Formula, Symmetry, Case, observed, Theory, Remark, Result
ordered Sn0.5Ge0.5Te, P4/mmm, -, -, rVV10, -, bulk modulus 43 GPa
NbCo2Ir, Fm-3m, on the lattice of NbCo2Al, -, TM, -, density of states within about 0.2 eV of the Fermi level 1.565 states/eV per atom; mean Fermi velocity 2.428 10⁵ m/s; spin polarisation near the Fermi level -29.19 %; largest spin moment on one atom 1.490 μB
UFeS3, Cmcm, -, -, r²SCAN, doubtful: it relaxed to a cell whose proportions differ from the given one's by over 8%, volume 19.2 Å³ per atom
Sb4AlN3As2, Cm, -, -, r2SCAN+SOC, -, density of states within about 0.2 eV of the Fermi level 0.122 states/eV per atom
AsH4Br, P4/nmm, on the lattice of PH4Br, -, HSE06+D3, doubtful, hole mass (harmonic mean over directions) 1.629 m_e
PtNi4Al5, P4/m, -, -, r²SCAN, -, density of states within about 0.2 eV of the Fermi level 0.370 states/eV per atom
ordered Al2Se2Te0.5S0.5, Pmm2, "+3% biaxial strain in the (100) plane, other dimensions held", -, CHGNet 0.3.0 (machine-learned potential), -, "energy relative to the unstrained cell 5.583 meV/atom; mean in-plane stress, positive in tension 0.996 GPa"
phenanthrene (C14H10), -, -, volume 10.09 Å³/atom (diffraction), r2SCAN+D3(BJ), -, volume 9.4 Å³ per atom